According to r2SCANh, Y4TiN5 (space group I4) has a ΔE<sub>f</sub> of -1.87 eV/atom. According to RPBE, ZnPbBiAs (space group No. 160) (face: (0 0 1)) (remark: on (0001)) has a DFT-RPBE potential of zero charge (pzc) of -1.20 V and an areal double-layer capacitance C<sub>dl</sub> from DFT-RPBE of 14.3 μF/cm². According to r2SCAN, SmNbRu<sub>2</sub> (space group No. 123) (remark: 4f moments left out) has a highest magnetic moment on any atom of 0.12 μ_B, a spontaneous magnetization of 0.03 T and an absolute value of the spin polarization at E<sub>F</sub> of 37 %. At the r2SCAN+rVV10 level, Ag<sub>2</sub>MgGeTe<sub>4</sub> (space group No. 82) shows a bulk modulus B<sub>0</sub> of 44 GPa. According to HSE06, perovskite KMgF<sub>3</sub> (space group No. 221) has an average volume per atom of 12.9 Å3/atom. In the lab, KMgF3 (Pm-3m) shows a volume of 12.67 Å³/atom (diffraction). According to r2SCAN, the (0001) surface of TlS (space group R-3m) has an E<sub>surf</sub> of 0.21 J m⁻². According to PBEsol, Zr2CSe MAX phase (space group P63/mmc) has a magnetization M of 0.00 μB per atom. According to DD-r2SCANH with spin-orbit coupling, SrLaAl<sub>3</sub>O<sub>7</sub> (space group No. 35) has a DD-r2SCANH minimum direct gap minus fundamental gap of 0.18 eV. According to DD-RSH-CAM with spin-orbit coupling, inverse spinel MgGa<sub>2</sub>O<sub>4</sub> (space group No. 74) has an offset of the lowest direct gap above the band gap calculated with DD-RSH-CAM of 0.00 eV. At the the study of a defect (r2SCAN+rVV10, against HSE06's band edges) level, rhodium on the phosphorus site in AgP<sub>15</sub> (space group No. 2) shows a defect formation energy for a midgap Fermi level, minimized over the allowed atomic chemical potentials of 3.11 eV. At the r2SCAN+U level, Li<sub>4</sub>Cr<sub>5</sub>Ti<sub>3</sub>O<sub>16</sub> (space group No. 8) shows a highest magnetic moment on any atom of 2.47 μ_B, a spontaneous magnetization of 0.59 T and an E(lowest non-FM order) − E(FM) of 1 meV per magnetic atom. According to the study of doping limits (r2SCAN, against HSE06's band edges), CuAu-ordered AgInSe<sub>2</sub> has a p-type doping limit above the VBM of -0.07 eV and a CBM energy minus n-type Fermi-level pinning energy of -0.35 eV. According to r2SCAN+D4, La4N3 (space group R-3m) has a modulus of rigidity (G) of 23 GPa and an elastic modulus of 63 GPa. At the r2SCAN level, the (131) surface of GdNiGa<sub>2</sub> (space group No. 65) (remark: on (131), N next to Gd, H to Gd and Ni) shows a r²SCAN barrier height ΔE‡ for dissociating adsorbed NH<sub>3</sub> of 0.99 eV and a transition-state (TS) energy for NH<sub>3</sub> splitting at the r2SCAN level of -0.061 eV. According to r2SCAN, Ir<sub>32</sub>PdIn<sub>15</sub>B<sub>32</sub> (space group No. 12) has a magnetization M of 0.00 μB per atom. According to r2SCAN, ScPt (space group Pnma) has an average volume per atom of 18.5 Å3/atom. Experimentally, ScPt (Pm-3m) has a volume of 17.48 Å³/atom (diffraction).